Calculated properties

Q: What does HSE06@PBE give for lithium nitrate in R-3c?
A: The calculated band gap is 5.2 eV.

Q: What does r2SCAN meta-GGA give for B1 scandium mononitride (at 4 GPa)?
A: The calculated band gap is 0.3 eV.
As measured, ScN (Fm-3m) at ambient pressure has a band gap of 0.9 eV.

Q: What does GW (G0W0@PBEsol) give for lithium antimonide in Fm-3m?
A: The calculated band gap is 1.3 eV.
In the lab, it shows a band gap of 1.25 eV (β).

Q: What does HSE06@PBE give for zinc-blende InP in F-43m?
A: The calculated band gap is 1.3 eV.
In the lab, it shows a band gap of 1.29 eV (zincblende, 300 K).

Task: estimate the r2SCAN+D3(BJ) result for rock-salt barium sulphide in Fm-3m (-1% biaxial strain in the (001) plane).
Answer: calculated band gap 2.5 eV
Experiment gives unstrained BaS (NaCl type, Fm-3m) a band gap of 3.81 eV (single crystal, 2 K, indirect, X conduction band to Gamma valence band).

Task: estimate the HSE06 hybrid DFT result for B₂NAs in P-4m2 (+3% uniaxial strain along [110], other dimensions held).
Answer: calculated band gap 0.7 eV

Q: What does HSE06@PBE give for Zn₄SeS₃ in P-43m?
A: The calculated band gap is 3.0 eV.

Q: What does HSE06@PBE give for GeSi3 in P3m1 (-3% biaxial strain in the (0001) plane)?
A: The calculated band gap is 0.8 eV.

Q: What does revPBE give for anti-NiAs-type niobium mononitride (+1.2% biaxial strain in the (0001) plane)?
A: The calculated band gap is 0.0 eV.
Experimentally, unstrained NbN (Fm-3m) has a band gap of 0 eV (a metal, no gap).

Task: estimate the GLLB-SC result for AlSb in F-43m (-3% uniaxial strain along [110]).
Answer: calculated band gap 1.6 eV
Experimentally, unstrained AlSb (zincblende, F-43m) has a band gap of 1.62 eV.

Q: What does HSE06@PBE give for cesium silver antimony chloride double perovskite in Fm-3m?
A: The calculated band gap is 2.3 eV.

Task: estimate the PBE0 result for Al₄AsBi₃ in P-4m2 (on the lattice of Al4AsSb3).
Answer: calculated band gap 1.5 eV

Q: What does HSE06 hybrid DFT give for antifluorite potassium telluride?
A: The calculated band gap is 2.9 eV.

Task: estimate the DFT (PBE) result for hexagonal zinc(II) sulfide.
Answer: calculated band gap 2.3 eV
Measurements on ZnS (P63mc) find a band gap of 3.91 eV (2H, 2 K, gap at Gamma).

Q: What does r2SCAN+D3(BJ) give for CuZn2O3 in I4/mmm?
A: The calculated band gap is 0.0 eV.

Task: estimate the HSE06@PBE result for Al3P2Sb in Imm2.
Answer: calculated band gap 1.3 eV

Task: estimate the PBE0@PBE result for SrGaGeH in P3m1 (+1% biaxial strain in the (0001) plane) (remark: doubtful: the step to a band edge, which was taken from another method's bands, may not hold here).
Answer: calculated band gap 1.5 eV

Task: estimate the DFT (PBE) result for zincite (zinc(II) oxide) (-2.25% biaxial strain in the (0001) plane).
Answer: calculated band gap 0.8 eV
As measured, unstrained ZnO (P63mc) has a band gap of 3.44 eV.

Q: What does GW (G0W0@PBE) give for beryllium carbide in Fm-3m (-1.5% biaxial strain in the (001) plane)?
A: The calculated band gap is 1.9 eV.

Q: What does DFT-LDA give for NaNbS₂ in P6₃/mmc?
A: The calculated band gap is 0.6 eV.

Task: estimate the GW (G0W0@PBE) result for KNO3 in R3m (at 8 GPa).
Answer: calculated band gap 6.7 eV

Task: estimate the r2SCAN meta-GGA result for hexagonal sodium antimonide in P6₃/mmc (-2% biaxial strain in the (0001) plane).
Answer: calculated band gap 1.0 eV
In experiments on Na3Sb (hexagonal, P63/mmc), the band gap is 1.1 eV (n-type photocathode).

Q: What does DFT-LDA give for SbIn in Pm-3m (on the lattice of RhIn)?
A: The calculated band gap is 0.0 eV.
When unstrained SbIn (sphalerite, F-43m) is measured, the band gap is 0.18 eV (at Γ).

Task: estimate the PBE+D3(BJ) result for cadmium(II) chloride in R-3m.
Answer: calculated band gap 3.4 eV
In experiments on it, the band gap is 6.4 eV (single crystal, near-normal-incidence reflectance).

Task: estimate the RPBE result for Ti₂WAl₅ in P4/mmm.
Answer: calculated band gap 0.0 eV

Task: estimate the HSE06 hybrid DFT result for SnSi₃ in P-4m2 (+1.5% biaxial strain in the (001) plane, other dimensions held).
Answer: calculated band gap 0.9 eV

Q: What does DFT-LDA give for Al₂GaN₃ in I4/mmm?
A: The calculated band gap is 2.4 eV.
When Al2GaN3 (alloy, P63mc) is measured, the band gap is 4.87 eV (film, optical transmittance and reflectance).

Q: What does DFT (PBE) give for LaRh₂Si₂ in I4/mmm (on the lattice of LaCu2Si2)?
A: The calculated band gap is 0.0 eV.

Q: What does GW (G0W0@PBE) give for YScInN₃ in P3m1?
A: The calculated band gap is 2.0 eV.

Q: What does DFT (PBEsol) give for vacancy-ordered double perovskite cesium hexachlorostannate(IV) (+0.5% biaxial strain in the (001) plane)?
A: The calculated band gap is 2.6 eV.
Experimentally, unstrained Cs2SnCl6 (Fm-3m) has an optical gap of 4.89 eV (powder, diffuse reflectance).

Task: estimate the GFN1-xTB (tight binding) result for B₂NP in P3m1 (-1.5% biaxial strain in the (0001) plane).
Answer: calculated band gap 1.4 eV

Q: What does PBE+D3(BJ) give for NaZnSb in P4/nmm (at 1 GPa) (remark: doubtful: the cell isn't fully relaxed)?
A: The calculated band gap is 0.0 eV.